Formula  Symmetry  Functional  Lattice constant a [Å]  experimental value
Cd4As2I3  Pa-3  PBE+D3  13.010  a = 12.993 Å (single crystal, X-ray diffraction)
A15 V3Sn  -  BEEF-vdW  4.968  a = 4.96 Å (X-ray diffraction)